Calculated properties

| formula | symmetry | system | functional | remark | result | measured |
|---|---|---|---|---|---|---|
| HfSe2 | - | sheet | r2SCAN+SOC | - | computed band-gap energy 1.2 eV | - |
| La$_2$ScAlO$_6$ | I4/m | - | PBEsol | - | mean atomic volume 12 Å³ per atom | - |
| silica | P6$_2$22 | pressure: 4 GPa | PBE | - | mean atomic volume 14 Å³ per atom | SiO2 (P6222) at ambient pressure: volume = 13.23 Å³/atom (diffraction) |
| AlC | P63/mmc | - | PET-OMAD-S (machine-learned potential) | - | mean atomic volume 11 Å³ per atom | - |
| Zr$_2$AlN MAX phase | - | ε$_{biax}$ = +1.6% in the (0001) plane | PBEsol | - | density of states within about 0.2 eV of the Fermi energy 0.385 states/eV per atom; elastic strain energy 7.080 meV per atom; mean in-plane stress σ$_∥$ (positive = tensile) 4.513 GPa | - |
| CuGeO$_2$ | Cm | - | vdW-DF-cx | - | net magnetization 0.0 μ_B/atom | - |
| Fe$_3$Co$_2$Pt | P4/mmm | - | RPBE | - | net magnetization 2.0 μ_B/atom | - |
| Mg4Sn3SiAs8 | P3m1 | - | PBE | - | c$_{33}$ 77.06 GPa; c$_{44}$ 13.93 GPa | - |
| TiSnS$_4$ | - | two-dimensional structure, ε$_{biax}$ = +1.2% in plane | WC | - | density of states within about 0.2 eV of the Fermi energy 0.131 states/eV per atom; elastic strain energy 2.071 meV per atom; mean in-plane stress (σ$_{xx}$ + σ$_{yy}$)/2 (negative in compression) 0.977 N/m | - |
| ordered Si$_{0.5}$Ge$_{0.3}$Sn$_{0.2}$ | R3m | +1.5% biaxial strain in (0001), no Poisson relaxation | GFN1-xTB (tight binding) | - | elastic strain energy 5.103 meV per atom; mean in-plane stress σ$_∥$ (positive = tensile) 2.233 GPa | - |
| HgBiO2 | C2/m | - | PBE+D3 | doubtful: it includes the strain energy of another functional's geometry | energy difference ΔE with respect to the P63/mmc phase -140.9 meV per atom | - |
| halite (sodium chloride) | - | - | PBE | - | mean atomic volume 23 Å³ per atom | volume = 22.42 Å³/atom (295 K, diffraction) |
| ZrCr$_6$Ga$_6$ | Immm | - | PBE | - | net magnetization 0.0 μ_B/atom | - |
| Ti4Hf2C5 | R-3m | - | PBEsol | - | mean atomic volume 12 Å³ per atom | - |
| PdPtS$_2$ | Pmmm | ordered, space group Pmmm, 67% unlike pairs | LAK | doubtful: it includes the strain energy of another functional's geometry | E − E(Pmm2 ordering) 0.228 meV per atom | - |
| Cs$_2$PbSnI$_6$ | P4/m | ε$_{biax}$ = -1.2% in the (001) plane | PBE | - | hole effective mass (harmonic mean over directions) 0.112 mₑ | - |
| SnZrBi$_2$Br$_2$ | - | two-dimensional structure | LDA (VWN) | doubtful | density of states within about 0.2 eV of the Fermi energy 0.500 states/eV per atom | - |
| ordered Sn$_{0.125}$Si$_{0.875}$ | P$\bar{4}$3m | ε$_{biax}$ = -1% in the (001) plane | MACE-MPA-0 (machine-learned potential) | - | elastic strain energy 1.684 meV per atom; mean in-plane stress σ$_∥$ (positive = tensile) -1.209 GPa | - |
| ordered Cd$_{0.875}$Hg$_{0.125}$S | Cm | +2% biaxial strain in (010), no Poisson relaxation | PBEsol | doubtful | elastic strain energy 7.233 meV per atom | - |
| In$_3$Na$_5$O$_4$ | C2/m | - | PBE | - | formation energy per atom -0.9 eV per atom | - |
| CaHfH$_6$ | C2/m | - | PET-MAD-S 1.6 (machine-learned potential) | - | lowest zone-center optical phonon frequency (negative if imaginary) -471.8 cm^-1 | - |
| Fe2SnPb | P-6m2 | - | PBEsol | - | density of states within about 0.4 eV of the Fermi energy 0.878 states/eV per atom; electron spin polarization in an energy window around E$_F$ -27.70 %; largest on-site spin moment 2.002 μ_B | - |
| MnFeCo2 | Cmm2 | - | optB88-vdW | doubtful: it includes the strain energy of another functional's geometry | formation energy per atom 0.1 eV per atom | - |
| ordered Hf$_{0.25}$Zr$_{0.75}$O$_2$ | Pmm2 | ε$_{biax}$ = +2.4% in the (100) plane | r2SCAN | - | computed E$_g$ (direct) 4.707 eV | - |
| ThIr$_2$Si$_2$ | P4/nmm | ε$_{biax}$ = -1.5% in the (001) plane | r2SCAN | doubtful | density of states within about 0.2 eV of the Fermi energy 0.476 states/eV per atom; elastic strain energy 7.098 meV per atom | - |
| InSbTe$_3$ | - | two-dimensional structure, ε$_{biax}$ = +1.5% in plane | PBE | doubtful | density of states within about 0.2 eV of the Fermi energy 0.082 states/eV per atom | - |
| ordered Hf$_{0.2}$Zr$_{0.8}$N | C2/m | - | PBE | - | computed band-gap energy 0.0 eV | - |
| tin monoxide | Fm$\bar{3}$m | - | r2SCAN | - | mean atomic volume 16 Å³ per atom | SnO (P4/nmm): volume = 17.46 Å³/atom (diffraction) |
| TiWO5 | Pmc21 | +1% biaxial strain in the (001) plane | PBE | - | elastic strain energy 0.294 meV per atom; mean in-plane stress σ$_∥$ (positive = tensile) 0.561 GPa | - |
| zinc-blende indium antimonide | - | ε$_{biax}$ = +3% in the (001) plane | PET-OMat-S (machine-learned potential) | - | mean atomic volume 37 Å³ per atom | unstrained InSb (F-43m): volume = 33.85 Å³/atom (diffraction) |
| zinc germanium nitride | R3m | ε$_{biax}$ = -0.8% in the (0001) plane | PET-OMAD-S (machine-learned potential) | - | mean atomic volume 11 Å³ per atom | unstrained ZnGeN2 (Pna21): volume = 11.40 Å³/atom (diffraction) |
| SrPd2As2 | I4/mmm | - | MACE-MPA-0 (machine-learned potential) | - | formation energy per atom -0.8 eV per atom | - |